Crystal, Symmetry, Case, Theory, Remark, Result, observed
YScSb4, Amm2, -3.6% biaxial strain in the (100) plane, r²SCAN+rVV10, -, electronic density of states near the Fermi level (within about 0.2 eV) 0.520 states/eV per atom, -
BP, P-6m2, -, rev-vdW-DF2, -, incompressibility 71 GPa, "BP (zinc blende, F-43m): bulk modulus 173 GPa (elastic measurements)"
ScAs, Fm-3m, on the lattice of YAs, PBEsol, -, mean nearest-neighbour (NN) spacing 2.875 Å; average Sc-site bond length (6 nearest neighbors) 2.875 Å, -
MoSSe, P-6m2, -1% uniaxial strain along [11-20], r²SCAN+rVV10, doubtful, electron band mass 0.64 m0, -
NaBaTiBiO6, F-43m, +2% uniaxial strain along [001], HSE06, -, calculated direct band gap 1.881 eV, -
tetragonal GeO2, -, +4.5% shear strain between [100] and [001], PBEsol, -, elastic strain energy 8.502 meV atom⁻¹; shear stress τ 6.376 GPa, -
SiSn, R3m, -, PET-OMat-S (machine-learned potential), -, average volume per atom 27.9 Å3/atom, -
K2HfCl6, Fm-3m, -, PET-OMat-S+D3(BJ) (machine-learned potential), -, softest optical mode frequency at q = 0 (negative if unstable) -42.50 cm^-1, -
ReMoO6, Amm2, -, PBE, -, electronic density of states near the Fermi level (within about 0.2 eV) 0.183 states/eV per atom, -
AgLi7O4, Cm, -, PBEsol, -, average volume per atom 9.2 Å3/atom, -
Y6ScInN8, C2/m, -1.2% uniaxial strain along [001], PET-MAD-S 1.6 (machine-learned potential), -, elastic strain energy 1.637 meV atom⁻¹; stress along the uniaxial loading direction (positive for tension) -3.195 GPa, -
InAlAsBi, Pmm2, "-3% biaxial strain in the (100) plane, other dimensions held", PBEsol, -, mean nearest-neighbour (NN) spacing 2.559 Å; minimum first-shell distance around As 2.488 Å; maximum first-shell bond length around arsenic 2.611 Å, -
ZrTi4Nb3N8, R3m, +1% uniaxial strain along [0001], PET-OMAD-S (machine-learned potential), -, average volume per atom 10.1 Å3/atom, -
TaMoSe3Te, P3m1, -1.5% uniaxial strain along [1-100], LDA, -, calculated band gap 0.00 eV, -
zinc-blende ZnS, -, -, SCAN, -, calculated band gap 2.71 eV, "band gap 3.7 eV (zincblende, 300 K)"
CaMn4O8, R-3m, -, PBEsol, -, a-axis lattice constant 5.613 Å; cell parameter along the c axis 16.65 Å; ρ 4.254 g/cc; mean nearest-neighbour (NN) spacing 1.946 Å, -